Computed values

Ta$_7$S$_{12}$ [P-31m] by r²SCAN+rVV10 (remark: the magnetic order is undecided) → maximum local magnetic moment 0.46 μ_B, magnetization 0.00 T, modulus of the electron spin polarization P(E$_F$) 0.00 %, energy of the lowest non-ferromagnetic order relative to the ferromagnetic state 0.0 meV per magnetic atom
CuBSeS [Cc] by r2SCAN → ΔH$_f$ -0.31 eV per atom
hafnium pentatelluride (HfTe$_5$) [Cmcm] by r²SCAN+D4 → cell volume per atom 34.1 Å^3/atom [experimental value: volume 32.95 Å³/atom (diffraction)]
pyrochlore lutetium stannate by DD-r²SCANH with spin-orbit coupling → minimum direct energy gap less the fundamental gap with the dielectric-dependent hybrid DD-r²SCANH 0.00 eV
ordered Ba$_{0.5}$Ca$_{0.5}$CO$_3$ [P321] by HSE06 → calculated E$_g$ 6.13 eV
Co$_2$La$_3$B$_2$N$_3$ [I4/mmm], neutral point defect V$_\text{N}$, N-rich conditions by r2SCAN → ΔE$_f$ 2.30 eV
Zn12ZrTi23O60 [Cm] by HSE06 → calculated E$_g$ 4.54 eV
hcp Hf [P63/mmc], no spin by r²SCAN+rVV10 → theoretical density 13.42 g/cc, cohesive energy 6.69 eV per atom, density of states at the Fermi energy 0.615 per eV per atom [experimental value: Hf (P63/mmc): cohesive energy 619.2 kJ/mol (atomisation enthalpy); Hf (alpha, hcp, P63/mmc): density 13.09 g/cm³]
B20 PtAl [P213] by HSE06 → calculated E$_g$ 0.00 eV [experimental value: band gap 0 eV (cubic chiral B20 (FeSi type), metallic, no gap)]
SnNb [P2$_1$3] by r2SCAN (remark: +1.22 eV on another face) → E$_{ads}$(H) − E$_{ads}$(N) (r2SCAN) 0.331 eV
chalcopyrite ZnSiSb$_2$ by r²SCAN+rVV10 (remark: with most of the surface rearranged) → elongation of the Wulff polyhedron 1.01, Wulff shape flatness 1, relative area of the most exposed facet family in the Wulff construction 48 %, average surface energy of the equilibrium crystal shape 0.73 J m⁻², formation energy of a 5 nm nanoparticle 0.155 eV per atom, sphericity of the equilibrium crystal shape 0.95
Cd2GeAs4 [Pnma], (101) surface by r2SCAN → specific surface energy 0.48 J m⁻²
AlFeSi [I4mm], (110) facet by r2SCAN → O adsorption energy (r2SCAN) -0.76 eV, N adsorption energy (r2SCAN) -0.22 eV, E$_{ads}$(N) − E$_{ads}$(O) (r2SCAN) 0.537 eV
Pd$_2$Rh [I4/mmm] by r2SCAN → theoretical density 11.86 g/cc, energy relative to the most stable decomposition products 49 meV per atom, cohesive energy 4.49 eV per atom, density of states at the Fermi energy 0.75 per eV per atom
Re$_2$MoTi$_3$ [Cmmm] by r2SCAN → ΔH$_f$ -0.28 eV per atom
ordered CdTe$_{0.75}$Se$_{0.25}$ [Pmm2] by HSE06 → calculated smallest valence-to-conduction band separation at the same k-point 1.39 eV, calculated band gap including spin-orbit coupling 1.15 eV
Bi$_2$TlCs$_3$ [Ibam] by HSE06 with spin-orbit coupling → offset of the lowest direct bandgap above the fundamental bandgap (HSE06 hybrid functional with spin–orbit interaction) 0.05 eV, HSE06 energy gap without minus with spin-orbit interaction 0.51 eV
perovskite CrTlO$_3$ by r²SCAN+U → bulk elastic modulus 196 GPa
Sc$_2$LaSi$_4$ [Immm] by r2SCAN → mean E$_{vac}$ for a set of vacancies 1.23 eV
Bi$_3$SbO$_7$ [P-1] by HSE06 with spin-orbit coupling where it matters, over all directions → electron band mass 0.99 mₑ
NaCeFe4As4 [P4/mmm] by r2SCAN → cell volume per atom 19.0 Å^3/atom
L12 Ga$_3$Sc [Pm-3m], point defect He$_\text{i}$ by r2SCAN (remark: in a cell of 16 atoms) → ΔV$_{rel}$(He_i) 8.8 Å3
tetragonal Er$_{2}$FeGa$_{8}$ [P4/mmm] by r2SCAN → theoretical density 8.13 g/cc, energy relative to the most stable decomposition products 10 meV per atom, density of states at the Fermi energy 0.32 per eV per atom
ordered Mg$_{0.25}$Zn$_{0.75}$O [Pmn2$_1$], (010) facet, on: cation by r2SCAN → ΔE$_{ads}$(H$_2$O) at a metal/metalloid cation site -1.16 eV, ΔE$_{ads}$(NH$_3$) at a metal/metalloid cation site -1.28 eV, cation-site adsorption energy of H$_2$O relative to that of NH$_3$ 0.12 eV